Calculated properties

PBEsol+D3(BJ) run on In2GaP2As in P3m1 finished: volume = 23.9 Å3/atom
Tersoff (force field) run on 4H-germanium, +2% biaxial strain in the (0001) plane finished: volume = 23.4 Å3/atom [expt.: unstrained Ge (Fd-3m): volume = 22.64 Å³/atom (298 K, diffraction)]
optB88-vdW run on GeCdZn2O4 in Pm finished: volume = 13.2 Å3/atom
PBE run on Hf10MnSn7 in P-31m finished: volume = 21.2 Å3/atom
MS2 run on TiNb3Ru8Al4 in R-3m, +1.2% biaxial strain in the (0001) plane finished: volume = 14.6 Å3/atom
vdW-DF-cx run on PZO (PbZrO3) in Amm2, +1.5% uniaxial strain along [010] finished: volume = 14.6 Å3/atom [expt.: unstrained PbZrO3 (Amm2): volume = 14.36 Å³/atom (diffraction)]
PBE run on YSc2Al2Sb5 in R3m finished: volume = 25.8 Å3/atom
LDA run on CdZnSSe in P3m1, -0.75% biaxial strain in the (0001) plane finished: volume = 22.3 Å3/atom
PBE run on Be2Cr in P63/mmc, -1.6% biaxial strain in the (10-10) plane (remark: doubtful) finished: volume = 8.6 Å3/atom
MACE-MPA-0 (machine-learned potential) run on MgCu2-type SrAl2 finished: volume = 23.6 Å3/atom
PBEsol run on Na3Hg in Fm-3m, at 4.5 GPa finished: volume = 22.4 Å3/atom
PBE run on Cd2SO in P4/mmm, -0.5% biaxial strain in the (110) plane finished: volume = 17.2 Å3/atom